Calculated properties

α-CTa2 (P-3m1), at 7.5 GPa by DFT-PBEsol → density of states within about 0.2 eV of the Fermi energy 0.234 states/eV per atom, avg. Fermi velocity v_F 4.450 10⁵ m/s
ScNi4Zn intermetallic (F-43m) by MACE-MPA-0 (machine-learned potential) → bulk modulus K 140 GPa
Ge4SSe2Te (I-42m) by PET-OMat-S (machine-learned potential) (remark: doubtful: it relaxed to a cell whose proportions differ from the given one's by over 8%) → softest optical mode frequency at q = 0 (negative if unstable) -105.7 1/cm
strontium calcium zirconium oxide SrCaZr3O8 (Cm) by MACE-MPA-0 (machine-learned potential) (remark: without LO-TO splitting) → highest-frequency Γ mode without LO–TO splitting 599 1/cm
VAl2 (I4/mmm) by DFT (r2SCAN) (remark: not the ground state) → bulk modulus K 124 GPa
AuCu3Sn4 intermetallic (P-3m1) by PET-MAD-S 1.6 (machine-learned potential) → bulk modulus K 83 GPa
BaNiO3 (P63mc) by PET-OMAD-S (machine-learned potential) (remark: doubtful) → V/N 13.0 Å³ per atom; vs experimental value: volume 13.20 Å³/atom (diffraction)
C7H10O5 (P21), under 1.5 GPa by r2SCAN+D3(BJ) → V/N 8.0 Å³ per atom; vs experimental value: C7H10O5 (P21) at ambient pressure: volume 9.03 Å³/atom (100 K, diffraction)